Computed values

## PoAl2S4 in I4/m
TM results
harmonic average of the effective mass of holes over crystal directions: 0.773 m_e

## ZnO in No. 87
N12 results
calculated smallest direct gap: 1.639 eV
lab value: ZnO (P63mc): band gap = 3.37 eV (powder, 10 K, photoluminescence)

## Sr$_8$Co$_3$Ru in No. 221, at the lattice parameters of Sr$_8$RuIr$_3$
DFT (PBEsol) results
density of states within about 0.4 eV of the Fermi energy: 1.813 states/eV per atom
degree of spin polarisation around E$_F$: -49.70 %
largest local spin magnetic moment μ$_{spin}$: 0.714 μ_B

## tetragonal K4Na4SOSe2 in I4mm, No. 107
DFT (PBEsol) results
average volume per atom: 25 Å³ per atom

## A15 W
MACE-MPA-0 (machine-learned potential) results
remark: without LO-TO splitting
highest phonon wavenumber at q = 0 (without LO–TO splitting): 186 cm-1

## NiIr$_3$ in No. 221
DFT (PBEsol) results
remark: without LO-TO splitting
highest phonon wavenumber at q = 0 (without LO–TO splitting): 210 cm-1

## LaCuO$_2$ in No. 194
DFT (PBEsol) results
remark: doubtful: two programs disagree under PBEsol
harmonic average of the effective mass of holes over crystal directions: 1.968 m_e

## Pt4TeS3Se4 in Cm
DFT-LDA results
density of states within about 0.4 eV of the Fermi energy: 0.229 states/eV per atom

## BaSr$_3$H$_4$P$_4$ in No. 44
HSE06 hybrid DFT results
remark: without LO-TO splitting
highest phonon wavenumber at q = 0 (without LO–TO splitting): 2436 cm-1

## MnZn$_3$Te$_4$ in No. 111, biaxially strained by +1.6% in the (110) plane, cell otherwise fixed
DFT (PBEsol) results
highest Gamma-point phonon wavenumber of the calculated cell: 202.9 cm-1
largest local spin magnetic moment μ$_{spin}$: 4.250 μ_B
elastic strain energy: 4.864 meV/atom
direction-averaged in-plane stress σ$_{ip}$ (positive for tension): 1.665 GPa

## NbRhSn half-Heusler
WC results
average volume per atom: 19 Å³ per atom
lab value: volume = 19.21 Å³/atom (diffraction)

## HfZrIn in No. 194
revTPSS results
density of states within about 0.4 eV of the Fermi energy: 0.999 states/eV per atom

## Cs$_3$ClBr$_2$ in No. 164
HSE06 hybrid DFT results
average volume per atom: 48 Å³ per atom

## delta-NbNi$_3$, uniaxially strained by +2% along [010]
r2SCAN meta-GGA results
remark: without LO-TO splitting
highest phonon wavenumber at q = 0 (without LO–TO splitting): 264 cm-1

## Si$_2$CSn in No. 42
HSE06 hybrid DFT results
remark: doubtful
electron effective mass: 0.19 m_e

## InB$_4$P$_4$Sb in No. 82
AM05 results
calculated smallest direct gap: 1.486 eV

## MgCdSSe in No. 156
r2SCAN meta-GGA results
lowest ω$_{opt}$(Γ) (< 0 if imaginary): 59.05 cm-1
average κ$_L$ at room temperature: 9.749 W m-1 K-1
phonon thermal conductivity perpendicular to the c-axis at room temperature: 10.86 W m-1 K-1
c-axis lattice thermal conductivity at room temperature: 7.524 W m-1 K-1
mean κ$_{lat}$ of the monoisotopic crystal at room temperature: 10.09 W m-1 K-1

## Pd$_3$Ag$_2$Sn in No. 10
HSE06 hybrid DFT results
average volume per atom: 17 Å³ per atom

## CsK$_2$BiF$_6$ in No. 146, at a pressure of 3 GPa
CAM-B3LYP results
average volume per atom: 20 Å³ per atom

## ScAgCuIn in No. 216, -2% (001) biaxial strain
r2SCAN meta-GGA results
ρ: 7.838 g/cm^3
average nearest-neighbor distance ⟨d$_{NN}$⟩: 2.837 Å
smallest first-neighbour distance of scandium: 2.837 Å
maximum first-shell bond length around scandium: 2.837 Å
ε$_{zz}$ (z normal to the (001) plane): 3.235 %

## ZrWN in No. 74, at the lattice parameters of TiWN
DFT (PBEsol) results
calculated band gap: 0.0 eV

## Ru$_2$Ni$_2$GeSi in No. 99
LAK results
density of states within about 0.2 eV of the Fermi energy: 0.313 states/eV per atom
degree of spin polarisation around E$_F$: -53.69 %
largest local spin magnetic moment μ$_{spin}$: 1.389 μ_B

## B5N4P in I-4, +2.4% uniaxial strain along [001], other dimensions held
GFN1-xTB (tight binding) results
elastic strain energy: 7.151 meV/atom
uniaxial tensile stress (negative in compression): 13.45 GPa

## TaGe2 in P4/nmm
DFT (PBEsol) results
ρ$_{ph}$(300 K) in the ab plane: 18.90 μΩ·cm
ρ$_{ph}$(300 K) along c: 63.96 μΩ·cm
λ$_{ep}$: 0.372
electron mean free path at room temperature: 6.931 nm
lab value: TaGe2 (P6222): resistivity = 70.5 μΩ cm (298 K)